Within PET-OMat-S (machine-learned potential), La₂FeAlO₆ [No. 123] (remark: without LO-TO splitting) is found to have an ω_max(Γ) of 679 1/cm.
marcasite-type FeSe2 [Pnnm] (+2.4% uniaxial strain along [010], other dimensions held) was studied in GGA-PBE (remark: doubtful), where its mean distance to the closest neighbouring atom equals 2.385 angstrom, its shortest Fe–neighbor distance in the first coordination shell equals 2.385 angstrom and its distance from Fe to its farthest first-shell neighbor equals 2.410 angstrom.
Within PBE0, CuAu-type InGaAs₂ is found to have a computed band gap Eg of 1.15 eV. In the lab, Ga0.5In0.5As (alloy) shows a band gap of 0.8 eV (polycrystal, 100 K, direct, n = 5e16 to 2.5e18 cm-3, photoconductivity).
Within HSE06@PBE, a 2D sheet of W₂S₃Se (uniaxial Δa/a0 = +3% at fixed transverse dimensions, with a the shortest lattice vector) (remark: doubtful) is found to have an EA of 3.28 eV.
Within GGA-PBEsol, BaAl₄ [No. 139] (under 8 GPa pressure) is found to have a volume per atom of 20.4 A^3/atom.
RbLiMgF₄ [No. 123] (under 4 GPa pressure) was studied in HSE06@PBE, where its computed minimum direct band gap equals 8.074 eV.
Within PBE+D3(BJ), WMoS₄ [No. 160] (under biaxial strain of +3% in the (0001) plane) is found to have a unit cell dimension a of 3.249 angstrom, a unit cell dimension c of 35.53 angstrom, a density of 6.259 g/cm3, a mean distance to the closest neighbouring atom of 2.424 angstrom, a shortest S–neighbor distance in the first coordination shell of 2.421 angstrom and a distance from S to its farthest first-shell neighbor of 2.428 angstrom.
Within PW91, CrMn₂GaN [No. 25] (remark: doubtful) is found to have a net magnetic moment μ of 0.36 μ_B/atom.
Within GGA-PBEsol, Sr2HfNbO6 [P4/mmm] (on the lattice of Ba2HfNbO6) is found to have a DOS at the Fermi level of 0.246 states/eV per atom, a G_Hill of 83.47 GPa, an E_Hill of 211.4 GPa, an elastic constant C11 of 317.6 GPa, an elastic constant C12 of 65.53 GPa and an elastic constant C13 of 71.47 GPa.
CdSn₅S₆ [No. 35] was studied in HSE06@PBE, where its computed minimum direct band gap equals 0.752 eV.
CdZnO₂ [No. 156] was studied in vdW-DF-cx, where its computed band gap Eg equals 0.00 eV.
WVSn2S8 [C2/m] (+1.5% uniaxial strain along [010]) was studied in r²SCAN, where its mean density of states in a window of roughly ±0.4 eV centred on EF equals 0.482 states/eV per atom, its strain-induced change in total energy equals 0.647 meV atom⁻¹ and its σ_uniaxial (tensile > 0) equals 0.637 GPa.
Hf₃P₂S₃ [No. 189] (under uniaxial strain of +1.2% in the [112̄0] direction) was studied in GGA-PBEsol, where its average transverse strain equals -0.338 %.
GaP [R-3m] (+1.2% biaxial strain in the (0001) plane) was studied in GFN1-xTB (tight binding), where its volume per atom equals 24.0 A^3/atom. When unstrained GaP (F-43m) is measured, the volume is 20.24 Å³/atom (diffraction).
Within PW91, Ti₄Cr₂CN [No. 164] is found to have a mean density of states in a window of roughly ±0.2 eV centred on EF of 0.695 states/eV per atom, a spin polarization near the Fermi level of -1.99 % and a highest spin moment of any atom of 2.184 μB.
Within GFN1-xTB (tight binding), W₂Mo₂Se₇Te [No. 156] (under biaxial strain of +3% in the (0001) plane) is found to have a conduction-band effective mass of 1.06 m0.
Within GGA-PBEsol, SnGeSeTe [No. 25] is found to have a unit cell dimension a of 4.154 angstrom, a lattice parameter b of 5.924 angstrom, a unit cell dimension c of 4.474 angstrom, a density of 6.002 g/cm3 and a mean distance to the closest neighbouring atom of 2.821 angstrom.
Within GGA-PBEsol, ScAg [No. 129] is found to have a volume per atom of 19.6 A^3/atom. Experimentally, ScAg (Pm-3m) has a volume of 19.86 Å³/atom (diffraction).
ZrI4 [P2/c] (+2.4% uniaxial strain along [100], other dimensions held) was studied in DFT-LDA, where its strain-induced change in total energy equals 1.351 meV atom⁻¹ and its σ_uniaxial (tensile > 0) equals 0.441 GPa.
Within GGA-PBEsol, In2Au2O3Se3 [C2] (on the lattice of In2Au2O3S3) (remark: doubtful: the gap is so narrow that the bands may be crossed or inverted) is found to have a computed minimum direct band gap of 0.488 eV.
Within HSE, BaFe₂HfO₆ [No. 146] is found to have a computed minimum direct band gap of 3.467 eV and a highest spin moment of any atom of 4.120 μB.
LaZnSbS [No. 129] (under biaxial strain of -4.5% in the (100) plane) was studied in r²SCAN+rVV10, where its volume per atom equals 24.2 A^3/atom.
Zn₆SSe₄Te [No. 156] was studied in Stillinger-Weber (force field), where its G_Hill equals 33.19 GPa, its E_Hill equals 87.45 GPa, its elastic constant C11 equals 139.5 GPa, its elastic constant C12 equals 64.13 GPa, its elastic constant C13 equals 50.20 GPa and its elastic constant C33 equals 116.2 GPa.
Ga3NSb2 [I-4m2] was studied in GGA-PBEsol, where its B0 equals 70 GPa.
Within PBE+D3(BJ), Bi₂SeTe₂ [No. 160] is found to have an E − E(Cm) of -63.22 meV atom⁻¹.
Within GGA-PBEsol, hexagonal WO3 [P6/mmm] is found to have a computed minimum direct band gap of 1.274 eV. When WO3 (P21/c) is measured, the smallest direct gap is 3.5 eV (direct optical gap, photoelectrochemical).
Au4Cu2Pd3Sb3 [P3m1] was studied in MACE-MPA-0 (machine-learned potential) (remark: without LO-TO splitting), where its ω_max(Γ) equals 241 1/cm.
A 2D sheet of Ti₄S₄Te₃Se (ε_biax = +1.2% in plane) was studied in DFT-LDA, where its mean distance to the closest neighbouring atom equals 2.478 angstrom, its vertical height h between the lowest and highest atoms equals 3.154 angstrom, its shortest Se–neighbor distance in the first coordination shell equals 2.540 angstrom and its distance from Se to its farthest first-shell neighbor equals 2.540 angstrom.
SrHgPBr [No. 25] (+2% [010] uniaxial strain, lateral dimensions fixed) was studied in PBE+D3(BJ), where its computed band gap Eg equals 0.48 eV.
Tl₂CsScF₆ [No. 87] (under 4 GPa pressure) was studied in LAK (remark: doubtful), where its directionally averaged hole effective mass (harmonic mean) equals 2.047 m0.
Within PBE+U, PbMgS₂ [No. 156] is found to have a directionally averaged hole effective mass (harmonic mean) of 0.681 m0.
Within GGA-PBEsol, Cd₂Zn₃S₄Se [No. 160] (under biaxial strain of -2.4% in the (0001) plane) is found to have a directionally averaged hole effective mass (harmonic mean) of 0.323 m0, a strain-induced change in total energy of 10.05 meV atom⁻¹ and an average in-plane stress (tensile positive) of -2.941 GPa.